Calculated properties

| formula | symmetry | theory | volume per atom [Å3/atom] | experiment |
|---|---|---|---|---|
| Cd2OTe | I-42d | r²SCAN | 23.8 | - |
| Ni5Si3Sr | Cmcm | r²SCAN | 14.0 | - |
| La2NiSrTe5 | P4/nmm | r²SCAN | 31.2 | - |
| Fe12P7Zr2 | P-6 | r²SCAN | 11.7 | volume = 12.00 Å³/atom (diffraction) |
| Bi2SnO4 | P1 | r²SCAN+rVV10 | 16.9 | - |
| O6TbVZr | P-1 | r²SCAN | 13.0 | - |
| Bi3SbTe6 | P21/m | r²SCAN+rVV10 | 35.6 | - |
| HfMgZn2 | I4/mmm | r²SCAN | 17.3 | - |